DFT results

Compound  Symmetry  Functional  Result  lab value
monoclinic VMn4Zn10  C2/m, No. 12  r2SCAN meta-GGA  maximum spin moment within an atomic sphere 3.86 Bohr magnetons  -
Y6AgIn  I4/mmm  r2SCAN meta-GGA  maximum spin moment within an atomic sphere 0.39 Bohr magnetons  -
Y2Sc5  C2/m  r2SCAN meta-GGA  maximum spin moment within an atomic sphere 0.69 Bohr magnetons  -
tetragonal CrSnSbO6  P42nm, No. 102  r2SCAN+U  maximum spin moment within an atomic sphere 2.45 Bohr magnetons; energy difference E_non-AM − EAM between the most stable non-altermagnetic and altermagnetic orders -1.3 meV per magnetic atom  -
monoclinic W2Cr4Al3C3  C2/c, No. 15  r2SCAN meta-GGA  maximum spin moment within an atomic sphere 1.50 Bohr magnetons; energy difference E_non-AM − EAM between the most stable non-altermagnetic and altermagnetic orders -136 meV per magnetic atom  -
tetragonal SrCr2P2  I4/mmm, No. 139  r2SCAN meta-GGA  maximum spin moment within an atomic sphere 2.73 Bohr magnetons  -
InCrF3  P-1  r2SCAN+U+rVV10  maximum spin moment within an atomic sphere 2.84 Bohr magnetons  -
monoclinic V3GaAl  C2/m, No. 12  r2SCAN meta-GGA  maximum spin moment within an atomic sphere 1.54 Bohr magnetons  -
tetragonal Ru2CrAl  P4/mmm, No. 123  r2SCAN meta-GGA  maximum spin moment within an atomic sphere 1.86 Bohr magnetons  -
tetragonal MnAu3  P4/mmm, No. 123  r2SCAN meta-GGA  maximum spin moment within an atomic sphere 4.25 Bohr magnetons  -
monoclinic NiSeO4  C2/c, No. 15  r2SCAN+U  maximum spin moment within an atomic sphere 1.70 Bohr magnetons; average spin splitting within 1 eV below the valence band maximum 0.037 eV; splitting between spin-up and spin-down bands averaged over the bottom 1 eV of empty states 0.010 eV; energy difference E_non-AM − EAM between the most stable non-altermagnetic and altermagnetic orders -0.1 meV per magnetic atom  -
Gd2MgCoO6  R-3  r2SCAN+U  maximum spin moment within an atomic sphere 6.86 Bohr magnetons  -
tetragonal VCuSb  I4/mmm, No. 139  r2SCAN meta-GGA  maximum spin moment within an atomic sphere 1.47 Bohr magnetons; average spin splitting within 1 eV below the valence band maximum 0.113 eV; splitting between spin-up and spin-down bands averaged over the bottom 1 eV of empty states 0.12 eV; maximum current spin polarization 24 %; energy difference E_non-AM − EAM between the most stable non-altermagnetic and altermagnetic orders 1.2 meV per magnetic atom  -
monoclinic Li3Rh2US6  C2/m, No. 12  r2SCAN meta-GGA  maximum spin moment within an atomic sphere 1.97 Bohr magnetons  -
YSc14Zr  P4/mmm  r2SCAN meta-GGA  maximum spin moment within an atomic sphere 0.67 Bohr magnetons; energy difference E_non-AM − EAM between the most stable non-altermagnetic and altermagnetic orders -80 meV per magnetic atom  -
AuCu3-type NpGa3  -  r2SCAN meta-GGA  maximum spin moment within an atomic sphere 3.49 Bohr magnetons  ordered moment = 1.5 μB (for Np, Mössbauer spectroscopy)
Y4HfIn5  P4/mmm  r2SCAN meta-GGA  maximum spin moment within an atomic sphere 0.40 Bohr magnetons  -
monoclinic Tl2CoBr4  P21/m, No. 11  r2SCAN+U+rVV10  maximum spin moment within an atomic sphere 2.58 Bohr magnetons  -
orthorhombic V3Pd2Pt3  Immm, No. 71  r2SCAN meta-GGA  maximum spin moment within an atomic sphere 1.70 Bohr magnetons  -
trigonal MnPtTeO6  P-31c, No. 163  r2SCAN+U  maximum spin moment within an atomic sphere 4.30 Bohr magnetons; average spin splitting within 1 eV below the valence band maximum 0.022 eV; splitting between spin-up and spin-down bands averaged over the bottom 1 eV of empty states 0.016 eV; energy difference E_non-AM − EAM between the most stable non-altermagnetic and altermagnetic orders 0.8 meV per magnetic atom  -
monoclinic Co2VTe3  P21/m, No. 11  r2SCAN+rVV10  maximum spin moment within an atomic sphere 1.80 Bohr magnetons  -
K2BiNpS4  P2/m  r2SCAN+rVV10  maximum spin moment within an atomic sphere 3.67 Bohr magnetons  -
trigonal Cr2Zn9Ga3  P-3m1, No. 164  r2SCAN meta-GGA  maximum spin moment within an atomic sphere 2.49 Bohr magnetons  -
triclinic Gd2GeO4(CO3)  P-1, No. 2  r2SCAN meta-GGA  maximum spin moment within an atomic sphere 6.88 Bohr magnetons  -
tetragonal Mo2Co  I4/mcm, No. 140  r2SCAN meta-GGA  maximum spin moment within an atomic sphere 0.77 Bohr magnetons  -
YMn4Fe8  I4/mmm  r2SCAN meta-GGA  maximum spin moment within an atomic sphere 2.81 Bohr magnetons  -
tetragonal HfZr3Fe4  P4/mmm, No. 123  r2SCAN meta-GGA  maximum spin moment within an atomic sphere 1.41 Bohr magnetons  -
orthorhombic Sr2Fe2O5  Pbam, No. 55  r2SCAN+U  maximum spin moment within an atomic sphere 3.72 Bohr magnetons; energy difference E_non-AM − EAM between the most stable non-altermagnetic and altermagnetic orders -142 meV per magnetic atom  Sr2Fe2O5 (Pnma): ordered moment = 4.5 μB (for Fe, 77 K)
tetragonal LaPuCd2As2O2  P4mm, No. 99  r2SCAN meta-GGA  maximum spin moment within an atomic sphere 4.37 Bohr magnetons  -
Ba2TcO4  I4/mmm  r2SCAN meta-GGA  maximum spin moment within an atomic sphere 1.54 Bohr magnetons  -
tetragonal Cd2NiF6  P42/mnm, No. 136  r2SCAN+U  maximum spin moment within an atomic sphere 1.76 Bohr magnetons; energy difference E_non-AM − EAM between the most stable non-altermagnetic and altermagnetic orders -0.6 meV per magnetic atom  -
monoclinic InIrO4  P2/c, No. 13  r2SCAN meta-GGA  maximum spin moment within an atomic sphere 0.70 Bohr magnetons  -